First-principles data

PBEsol run on BaSrZr2O6 [Amm2], -2% biaxial strain parallel to (100) finished: lattice parameter along the a axis = 8.393 Å, lattice parameter b = 5.760 Å, c lattice constant = 5.776 Å, mass per unit volume = 5.987 g/cm3, mean NN distance = 2.219 Å, shortest Ba–neighbor distance in the first coordination shell = 2.880 Å
r2SCAN run on PbGe2Si5 [Pmm2], at p = 4 GPa finished: lattice parameter along the a axis = 3.936 Å, lattice parameter b = 3.934 Å, c lattice constant = 11.23 Å, mass per unit volume = 4.707 g/cm3, mean NN distance = 2.389 Å, shortest Ge–neighbor distance in the first coordination shell = 2.373 Å
r2SCAN run on Rb2CuNiCl6 [P-3m1], +2% biaxial strain parallel to (0001) finished: lattice parameter along the a axis = 7.099 Å, c lattice constant = 5.873 Å, mass per unit volume = 3.277 g/cm3, mean NN distance = 2.639 Å, shortest Cl–neighbor distance in the first coordination shell = 2.408 Å, largest Cl–ligand distance in the first coordination shell = 2.430 Å
r2SCAN run on NiB4 [R-3m], -0.8% biaxial strain in the (0001) plane finished: lattice parameter along the a axis = 2.880 Å, c lattice constant = 15.03 Å, mass per unit volume = 4.705 g/cm3, mean NN distance = 1.756 Å, shortest Ni–neighbor distance in the first coordination shell = 2.082 Å, largest Ni–ligand distance in the first coordination shell = 2.082 Å
r2SCAN run on CaAuIn [Pnma], at 4 GPa finished: lattice parameter along the a axis = 7.201 Å, lattice parameter b = 4.551 Å, c lattice constant = 8.305 Å, mass per unit volume = 8.586 g/cm3, mean NN distance = 2.856 Å, shortest In–neighbor distance in the first coordination shell = 2.748 Å [experiment: CaAuIn (Pnma): a = 7.382, b = 4.594, c = 8.394 Å (diffraction, on the paper's own axes)]
PBEsol run on Fe6PtPd [C2/m], ordered P4/mmm structure finished: lattice parameter along the a axis = 7.332 Å, lattice parameter b = 7.311 Å, c lattice constant = 3.695 Å, mass per unit volume = 10.67 g/cm3, mean NN distance = 2.585 Å
r²SCAN+rVV10 run on Pb3CdSSe3 [Imm2] finished: lattice parameter along the a axis = 4.103 Å, lattice parameter b = 8.549 Å, c lattice constant = 12.26 Å, mass per unit volume = 7.746 g/cm3, mean NN distance = 2.774 Å, shortest S–neighbor distance in the first coordination shell = 2.690 Å
r2SCAN run on Mn4SnSe8 [R-3m], spins ferromagnetic finished: lattice parameter along the a axis = 7.356 Å, c lattice constant = 20.02 Å, mass per unit volume = 5.153 g/cm3, mean NN distance = 2.564 Å
PBEsol run on Sc5MnPd4 [P4/mmm], spins alternating (001) planes finished: lattice parameter along the a axis = 3.216 Å, c lattice constant = 16.44 Å, mass per unit volume = 6.890 g/cm3, mean NN distance = 2.786 Å
HSE06+D3 run on SbAs3Se6 [P21/m], +1.6% uniaxial strain along [100] finished: lattice parameter along the a axis = 11.76 Å, lattice parameter b = 3.783 Å, c lattice constant = 12.09 Å, mass per unit volume = 5.344 g/cm3, mean NN distance = 2.495 Å, shortest Sb–neighbor distance in the first coordination shell = 2.646 Å
HSE06 run on SrCu2O2 [I41/amd], +0.75% uniaxial strain along [110] finished: lattice parameter along the a axis = 5.513 Å, c lattice constant = 9.818 Å, mass per unit volume = 5.492 g/cm3, mean NN distance = 1.967 Å, shortest O–neighbor distance in the first coordination shell = 1.846 Å, largest O–ligand distance in the first coordination shell = 1.846 Å [experiment: unstrained SrCu2O2 (I41/amd): a = 5.48 Å (single crystal, X-ray diffraction), density 5.51 g/cm³ (single crystal, direct density measurement)]
PBEsol run on Fe3In [P63/mmc], spin-parallel state finished: lattice parameter along the a axis = 5.386 Å, c lattice constant = 4.225 Å, mass per unit volume = 8.835 g/cm3, mean NN distance = 2.485 Å
r2SCAN run on Al7P5As2 [R3m] finished: lattice parameter along the a axis = 3.910 Å, c lattice constant = 67.06 Å, mass per unit volume = 2.769 g/cm3, mean NN distance = 2.382 Å
r²SCAN+D3(BJ) run on montroydite (HgO) finished: lattice parameter along the a axis = 6.687 Å, lattice parameter b = 5.492 Å, c lattice constant = 3.535 Å, mass per unit volume = 11.09 g/cm3, mean NN distance = 2.057 Å, shortest O–neighbor distance in the first coordination shell = 2.057 Å [experiment: a = 6.612, b = 5.52, c = 3.521 Å (on the paper's own axes), density 11.14 g/cm³ (298 K)]
PBEsol run on Ti3Co2Cu2Al [Pmm2] finished: lattice parameter along the a axis = 4.193 Å, lattice parameter b = 4.287 Å, c lattice constant = 5.878 Å, mass per unit volume = 6.531 g/cm3, mean NN distance = 2.418 Å
PBEsol run on FeCo3Pt [P21/m] finished: lattice parameter along the a axis = 5.675 Å, lattice parameter b = 3.597 Å, c lattice constant = 5.714 Å, mass per unit volume = 12.18 g/cm3, mean NN distance = 2.436 Å, cell angle beta (conventional cell) = 90.71 degrees
r2SCAN run on C14 TiCr2 [P63/mmc] finished: lattice parameter along the a axis = 4.855 Å, c lattice constant = 7.785 Å, mass per unit volume = 6.347 g/cm3, mean NN distance = 2.519 Å, shortest Ti–neighbor distance in the first coordination shell = 2.780 Å, largest Ti–ligand distance in the first coordination shell = 2.957 Å [experiment: a = 4.9 Å (hP12)]
PBEsol run on FePt2Zn [Pmmm], spins parallel finished: lattice parameter along the a axis = 2.761 Å, lattice parameter b = 3.587 Å, c lattice constant = 5.558 Å, mass per unit volume = 15.43 g/cm3, mean NN distance = 2.650 Å
r2SCAN run on In6P3AsSb2 [P3m1] finished: lattice parameter along the a axis = 4.350 Å, c lattice constant = 21.41 Å, mass per unit volume = 5.207 g/cm3, mean NN distance = 2.614 Å, shortest P–neighbor distance in the first coordination shell = 2.549 Å, largest P–ligand distance in the first coordination shell = 2.627 Å
HSE06+D3 run on kawazulite (Bi2Te2Se), +0.75% uniaxial deformation along [1-100] finished: lattice parameter along the a axis = 4.313 Å, c lattice constant = 30.55 Å, mass per unit volume = 7.649 g/cm3, mean NN distance = 3.041 Å, shortest Se–neighbor distance in the first coordination shell = 3.089 Å, largest Se–ligand distance in the first coordination shell = 3.094 Å [experiment: unstrained Bi2Te2Se (R-3m): a = 4.281, c = 29.922 Å (powder X-ray diffraction); unstrained Bi2Te2Se (kawazulite, R-3m): density 7.5 g/cm³]
r2SCAN run on MgCdSc3Ag [I4/mmm], +2% biaxial strain parallel to (110) finished: lattice parameter along the a axis = 4.916 Å, c lattice constant = 21.81 Å, mass per unit volume = 4.786 g/cm3, mean NN distance = 3.026 Å, shortest Sc–neighbor distance in the first coordination shell = 2.977 Å, largest Sc–ligand distance in the first coordination shell = 3.773 Å
r2SCAN run on Ag4CuNiSn2 [Pm], -0.5% uniaxial deformation along [100] finished: lattice parameter along the a axis = 5.212 Å, lattice parameter b = 4.532 Å, c lattice constant = 5.793 Å, mass per unit volume = 9.620 g/cm3, mean NN distance = 2.695 Å, shortest Cu–neighbor distance in the first coordination shell = 2.662 Å
PBEsol run on Ag2ZnCl4 [Aem2] finished: lattice parameter along the a axis = 7.862 Å, lattice parameter b = 7.519 Å, c lattice constant = 11.65 Å, mass per unit volume = 4.079 g/cm3, mean NN distance = 2.348 Å
r2SCAN run on RuCo2CuAl4 [I4/mmm], +0.75% biaxial strain parallel to (001) finished: lattice parameter along the a axis = 3.975 Å, c lattice constant = 12.39 Å, mass per unit volume = 6.622 g/cm3, mean NN distance = 2.460 Å, shortest Co–neighbor distance in the first coordination shell = 2.418 Å, largest Co–ligand distance in the first coordination shell = 2.496 Å
PBEsol run on PdCrO4 [Cmmm], spin spiral, turn angle 120° finished: lattice parameter along the a axis = 6.256 Å, lattice parameter b = 6.325 Å, c lattice constant = 2.996 Å, mass per unit volume = 6.232 g/cm3, mean NN distance = 1.879 Å
r2SCAN run on Cd4HgTe2Se3 [Cm] finished: lattice parameter along the a axis = 7.742 Å, lattice parameter b = 4.470 Å, c lattice constant = 18.40 Å, mass per unit volume = 6.016 g/cm3, mean NN distance = 2.698 Å, cell angle beta (conventional cell) = 98.06 degrees
r2SCAN run on rock-salt TaN finished: lattice parameter along the a axis = 4.397 Å, mass per unit volume = 15.24 g/cm3, mean NN distance = 2.198 Å, shortest N–neighbor distance in the first coordination shell = 2.198 Å, largest N–ligand distance in the first coordination shell = 2.198 Å [experiment: a = 4.336 Å (δ, NaCl type, 298 K), density 15.6 g/cm³ (δ, fcc)]
r2SCAN run on TaV5Rh2 [P-4m2], -1% biaxial strain parallel to (001) finished: lattice parameter along the a axis = 4.759 Å, c lattice constant = 4.902 Å, mass per unit volume = 9.594 g/cm3, mean NN distance = 2.464 Å, shortest Rh–neighbor distance in the first coordination shell = 2.659 Å, largest Rh–ligand distance in the first coordination shell = 2.766 Å
r2SCAN run on Ti2HfMoC4 [C2/m], +0.75% biaxial strain parallel to (001) finished: lattice parameter along the a axis = 10.41 Å, lattice parameter b = 3.144 Å, c lattice constant = 5.382 Å, mass per unit volume = 8.016 g/cm3, mean NN distance = 2.178 Å, shortest Mo–neighbor distance in the first coordination shell = 2.193 Å
r2SCAN run on ZnGaSnBi3 [Imm2] finished: lattice parameter along the a axis = 4.586 Å, lattice parameter b = 4.615 Å, c lattice constant = 19.24 Å, mass per unit volume = 7.184 g/cm3, mean NN distance = 2.770 Å, shortest Zn–neighbor distance in the first coordination shell = 2.714 Å
HSE06+D3 run on AuCl3 [P21/c], -1% uniaxial deformation along [100] finished: lattice parameter along the a axis = 6.644 Å, lattice parameter b = 11.23 Å, c lattice constant = 6.671 Å, mass per unit volume = 4.455 g/cm3, mean NN distance = 2.267 Å, shortest Cl–neighbor distance in the first coordination shell = 2.241 Å [experiment: AuCl3 (P21/c): a = 6.57, b = 11.04, c = 6.44 Å (X-ray cell quoted from Acta Cryst. 11, on the paper's own axes); unstrained AuCl3 (P21/c): density 4.7 g/cm³]
r2SCAN run on Y5Ge2O12 [C2/m], -1.2% uniaxial strain along [100] finished: lattice parameter along the a axis = 12.09 Å, lattice parameter b = 5.756 Å, c lattice constant = 7.220 Å, mass per unit volume = 5.397 g/cm3, mean NN distance = 2.071 Å, shortest Y–neighbor distance in the first coordination shell = 2.258 Å